1. D03 Fe3Ga: WC calculated E_g 0.00 eV
2. ordered In0.5Ga0.5Se in R3m, #160: MACE-MPA-0+D3(BJ) (machine-learned potential) elastic modulus C44 10.39 GPa, Poisson's ratio (Voigt–Reuss–Hill average) 0.251
3. NaMnInF6 in P321: PBE+U E_f -2.94 eV/atom
4. ordered AlP0.25As0.25Sb0.5 in Cm, #8, -1% biaxial strain in the (100) plane: MACE-MPA-0+D3(BJ) (machine-learned potential) strain energy per atom 2.074 meV per atom, mean in-plane stress (negative in compression) -1.361 GPa
5. RbNaTiF6 in F-43m: PBE E_f -3.24 eV/atom
6. Mn2AlB2 MAB phase: r²SCAN+rVV10 density of states within about 0.2 eV of the Fermi energy 0.315 states/eV per atom, spin polarization near the Fermi level 54.09 %, largest on-site spin moment 0.518 μB [experiment: ordered moment = 0.71 μB (for Mn, at 1.6 K, by neutron diffraction)]
7. In6AlP7 in I-4m2, #119: GFN1-xTB (tight binding) average volume per atom 25.7 Å3/atom
8. Mg2ZrGeO6 in R3: MACE-MPA-0 (machine-learned potential) lowest Γ-point phonon frequency excluding acoustic modes (imaginary reported as negative) 200.4 cm⁻¹
9. Sn3GeSi2N8 in Pm, -2.25% biaxial strain in the (001) plane: revPBE calculated E_g 1.13 eV
10. CaEuAl8 in Cmmm, #65: PET-OMat-S (machine-learned potential) E_f -0.25 eV/atom
11. NiSi2 in Fm-3m, +5.4% shear strain between [001] and [110]: GFN1-xTB (tight binding) (remark: without LO-TO splitting) highest phonon wavenumber at q = 0 (without LO–TO splitting) 215 cm⁻¹
12. rock-salt LiCl in Fm-3m, +0.8% biaxial strain in the (110) plane: PET-OMAD-S (machine-learned potential) strain energy per atom 0.471 meV per atom, mean in-plane stress (negative in compression) 0.563 GPa